First-principles data

AgFeH4 (space group Cmmm, no. 65) was studied in r2SCAN+rVV10, where its magnetization M equals 0.36 μ_B/atom.
L12 ScGa3 was studied in AM05, where its bulk modulus B_0 equals 83 GPa.
Within r2SCAN, a nanosheet of MoSeTe is found to have a directionally averaged hole effective mass (harmonic mean) of 0.621 m_0.
Within r2SCAN, Al4PAs2Sb (space group Pmm2, no. 25) (biaxial ε_∥ = +2%, (001) plane) is found to have an electron effective mass of 0.31 m_0.
In experiments on unstrained YAlO3 (P63/mmc), the volume is 12.34 Å³/atom (diffraction). Within PET-OMat-S (machine-learned potential), yttrium orthoaluminate (space group R-3c, no. 167) (uniaxially strained by -1.2% along [0001]) is found to have an average volume per atom of 10.3 Å^3/atom.
Measurements on unstrained MgTe (β, wurtzite, P63mc) find a band gap of 3.49 eV (direct). Within PBE, wurtzite MgTe (space group P63mc) (-1.5% biaxial strain in the (0001) plane) is found to have a calculated direct band gap of 2.398 eV.
Mg2GeO2Se2 (space group Cm) was studied in vdW-DF-C09, where its calculated direct band gap equals 0.642 eV.
As measured, unstrained CdTe (F-43m) has a Poisson's ratio of 0.4 and a longitudinal speed of sound of 3.08 km/s. As measured, unstrained CdTe (phase not stated) has a Debye temperature of 158 K (low-temperature limit). As measured, unstrained CdTe (zincblende, F-43m) has a transverse speed of sound of 1.7 km/s (300 K). Within PBEsol, CdTe (space group I-4m2) (on the lattice of MnTe) is found to have an elastic tensor component C44 of 12.20 GPa, a Poisson's ratio (Hill) of 0.461, a longitudinal acoustic velocity (polycrystalline average) of 3.717 km/s, a transverse acoustic velocity v_T in polycrystalline form of 0.999 km/s and a Debye temperature Θ_D from the average sound velocity of 110.5 K.
BaSrTi2O6 (space group Pm) (+1.2% biaxial strain in the (001) plane) was studied in PBE, where its electron effective mass equals 0.74 m_0.
Within r2SCAN+rVV10, Ba2LaTaO6 (space group C2/m) (remark: doubtful) is found to have a directionally averaged hole effective mass (harmonic mean) of 1.813 m_0.
When CoAs (Pnma) is measured, the formation enthalpy is -56.9 kJ/mol. Within PBEsol, CoAs (space group P63/mmc) (remark: doubtful: it includes the strain energy of another functional's geometry) is found to have an E_f of -0.31 eV/atom.
AuInSe2 (space group P3m1, no. 156) was studied in PBE, where its density of states within about 0.2 eV of the Fermi energy equals 0.194 states/eV per atom and its mean Fermi velocity ⟨v_F⟩ equals 3.213 10⁵ m/s.
Cs2LiLuCl6 (space group R-3m, no. 166) was studied in LDA, where its electron effective mass equals 1.13 m_0.
Within PBE+D3(BJ), SbVTe4 (space group Pmn21) (-3% biaxial strain in the (001) plane) is found to have an average volume per atom of 25.8 Å^3/atom.
Within MACE-MPA-0+D3(BJ) (machine-learned potential), Ce3TiO8 (space group C2/m, no. 12) is found to have a lowest zone-centre optic mode frequency (negative when imaginary) of -214.7 cm-1.
Hg4ZnS5 (space group R3m, no. 160) was studied in PET-MAD-S 1.6 (machine-learned potential), where its bulk modulus B_0 equals 57 GPa.
As measured, GaAs (F-43m) has a volume of 22.59 Å³/atom (diffraction). wurtzite gallium(III) arsenide was studied in PBE, where its average volume per atom equals 23.8 Å^3/atom.
Within AM05, Mg3ZnO4 (space group R-3m) is found to have an E_f of -2.42 eV/atom.
A nanosheet of ScSb3Se2Te4 was studied in PBE (remark: doubtful), where its VBM depth below vacuum equals 4.84 eV.
Within MACE-MPA-0 (machine-learned potential), neodymium oxytelluride (space group P-3m1, no. 164) is found to have an E_f of -2.92 eV/atom.
Pt4S5Se3 (space group Pm, no. 6) was studied in PBE, where its density of states within about 0.4 eV of the Fermi energy equals 0.166 states/eV per atom.
Al8Te2Se3S3 (space group P3m1) was studied in PBE+D3(BJ), where its average volume per atom equals 24.7 Å^3/atom.
Within PBEsol, Ni4N (space group P-43m) is found to have an average volume per atom of 10.3 Å^3/atom.
Within PBEsol+D3(BJ), AuSbS2 (space group C2/m) (remark: doubtful) is found to have a mean Fermi velocity ⟨v_F⟩ of 8.254 10⁵ m/s.
CoNiGeS4 (space group Cm) (on the lattice of CoNiSnS4) was studied in PBE, where its density of states within about 0.2 eV of the Fermi energy equals 0.439 states/eV per atom.
Within MACE-MPA-0 (machine-learned potential), VPtTe4 (space group P2/m) (+2.4% biaxial strain in the (001) plane) is found to have a ΔE vs. the undeformed cell of 4.595 meV atom⁻¹ and an average in-plane stress (tensile positive) of 1.050 GPa.
In experiments on ZrAl3 (I4/mmm), the volume is 17.26 Å³/atom (diffraction). cubic zirconium trialuminide was studied in WC, where its average volume per atom equals 16.9 Å^3/atom.
In5GaN6 (space group P3m1, no. 156) was studied in r2SCAN, where its average volume per atom equals 14.9 Å^3/atom.
Within PET-MAD-S 1.6 (machine-learned potential), HfTiGe2 (space group P21/m, no. 11) is found to have a modulus of rigidity (Hill average) of 62.09 GPa, an isotropic Young's modulus in the Voigt–Reuss–Hill (VRH) scheme of 158.7 GPa, a Poisson's ratio (Hill) of 0.278, a longitudinal acoustic velocity (polycrystalline average) of 4.740 km/s, a transverse acoustic velocity v_T in polycrystalline form of 2.628 km/s and a Debye temperature Θ_D from the average sound velocity of 337.9 K.
Within MACE-MPA-0 (machine-learned potential), WAsBr (space group P-3m1, no. 164) (remark: doubtful: it includes the strain energy of another functional's geometry) is found to have an energy per atom referenced to the P63mc atomic arrangement of -6.901 meV atom⁻¹.
Within LAK, calcium orthogermanate (space group P63mc, no. 186) is found to have an electron effective mass of 0.44 m_0.
Pt3In3BC (space group Amm2, no. 38) was studied in PET-OMat-S (machine-learned potential), where its average volume per atom equals 21.6 Å^3/atom.